When Al4Pd3Ge in R3m (pH: 7) is calculated with a Pourbaix diagram (r2SCAN, with tabulated energies of ions and oxides), the driving force to decompose in water at pH 7 and 1.23 V is 4.52 eV per atom, the share of its atoms other than O and H that dissolve or leave as gas at pH 7 and 1.23 V is 0.00 % and the volume of the solids with oxygen that it turns into at pH 7 and 1.23 V, over its own is 2.0.

When Ni4ZrAs2 in P42/mnm (pH: 7) is calculated with a Pourbaix diagram (r2SCAN, with tabulated energies of ions and oxides), the driving force to decompose in water at pH 7 and 1.23 V is 3.89 eV per atom, the share of its atoms other than O and H that dissolve or leave as gas at pH 7 and 1.23 V is 14 % and the volume of the solids with oxygen that it turns into at pH 7 and 1.23 V, over its own is 3.7.

When Fe7CrMo12O48 in R3 (pH: 7) is calculated with a Pourbaix diagram (r2SCAN+U, with tabulated energies of ions and oxides), the driving force to decompose in water at pH 7 and 1.23 V is 0.09 eV per atom, the share of its atoms other than O and H that dissolve or leave as gas at pH 7 and 1.23 V is 65 % and the volume of the solids with oxygen that it turns into at pH 7 and 1.23 V, over its own is 0.2.

When Co2Cr3O12 in P21/c (pH: 7) is calculated with a Pourbaix diagram (r2SCAN, with tabulated energies of ions and oxides), the driving force to decompose in water at pH 7 and 1.23 V is 0.14 eV per atom, the share of its atoms other than O and H that dissolve or leave as gas at pH 7 and 1.23 V is 60 % and the volume of the solids with oxygen that it turns into at pH 7 and 1.23 V, over its own is 0.3.

When TiMgTeO6 in P312 (pH: 7) is calculated with a Pourbaix diagram (r2SCAN, with tabulated energies of ions and oxides), the driving force to decompose in water at pH 7 and 1.23 V is 0.05 eV per atom, the share of its atoms other than O and H that dissolve or leave as gas at pH 7 and 1.23 V is 67 % and the volume of the solids with oxygen that it turns into at pH 7 and 1.23 V, over its own is 0.3.